Computed values

* HfNiO<sub>3</sub> (space group R-3): r2SCAN magnetization M 0.40 μB per atom
* Ge2Ta2O7 (space group Fd-3m): MACE-MPA-0 (machine-learned potential) Hill shear modulus 79.64 GPa, VRH Young's modulus 202.4 GPa, elastic modulus C<sub>11</sub> 237.5 GPa, elastic modulus C<sub>12</sub> 102.0 GPa, elastic modulus C<sub>44</sub> 88.76 GPa, ν<sub>H</sub> 0.271
* Li<sub>2</sub>MgMn<sub>3</sub>O<sub>8</sub> (space group R-3m), -2.4% isotropic strain within the (0001) plane: CHGNet 0.3.0 (machine-learned potential) strain-induced change in total energy 8.401 meV atom⁻¹, direction-averaged in-plane stress σ<sub>ip</sub> (positive for tension) -5.662 GPa
* ordered CoGe<sub>0.5</sub>Si<sub>0.5</sub> (space group P2<sub>1</sub>): PBE formation energy per atom -0.37 eV per atom
* PtZnAl4 (space group I422), +0.8% uniaxial strain along [001]: LDA V/N 15.6 Å³/atom
* Al<sub>3</sub>O<sub>4</sub> (space group Imma), at 6 gigapascals: MACE-MPA-0 (machine-learned potential) (remark: doubtful: it relaxed to a cell whose proportions differ from the given one's by over 8%) V/N 9.3 Å³/atom
* GeN<sub>2</sub>Zn (space group P-6m2), at 3 gigapascals: PBE+D3(BJ) a 3.236 Å, unit-cell parameter c 5.485 Å, theoretical density 5.542 g/cm^3, mean distance to the closest neighbouring atom 1.868 Å, shortest N–neighbor distance in the first coordination shell 1.868 Å, d<sub>max</sub> from N to its first coordination shell 1.868 Å
* SSeW (space group P-6m2), -3% isotropic strain within the (0001) plane: PW91 calculated smallest direct gap 1.447 eV; vs observed: SSeW (alloy, P63/mmc): optical gap 1.77 eV (1 layer, micro-photoluminescence peak)